{"compound": "π-YBO3", "method": "DFT-r2SCAN", "average volume per atom [Å3/atom]": 10.9, "experiment": "YBO3 (Cmcm): volume 10.89 Å³/atom (diffraction)"}
{"compound": "MgSiO3", "space_group": "P-1, triclinic", "method": "DFT-HSE06", "theoretical E_g (direct) [eV]": 6.37, "experiment": "MgSiO3 (enstatite, Pbca): band gap 8.8 eV (300 K, normal-incidence specular reflectance)"}